Calculated properties

| compound | space group | case | measured | method | calculated E_g [eV] |
|---|---|---|---|---|---|
| Ba2BiNbO6 | I4/m | - | Ba2BiNbO6 (double perovskite, R-3): band gap 2.8 eV (film, 300 K, UV-vis-NIR absorption) | PBEsol | 2.19 |
| tetragonal Hf₂SrBaO₆ | #123 | at 10 GPa | - | TPSS | 3.79 |
| Mo2Al | Fm-3m | - | - | PBE | 0.00 |
| rhombohedral TaTi₃HfN₅ | #160 | - | - | r²SCAN | 0.00 |
| tetragonal Ta₂CaO₆ | #136 | +2.4% biaxial strain in the (100) plane, other dimensions held | unstrained Ta2CaO6 (phase not stated): band gap 4.0 eV | PBE0@PBE | 4.89 |
| orthorhombic TiLa₂O₅ | - | +2% biaxial strain in the (010) plane, other dimensions held | - | r2SCAN0 | 6.18 |
| monoclinic ZnPbS₂ | #8 | - | - | PBE0@PBE | 2.23 |
| orthorhombic Ni₂Co₂Ti₃Si₅ | #25 | +2% biaxial strain in the (001) plane | - | PBEsol | 0.00 |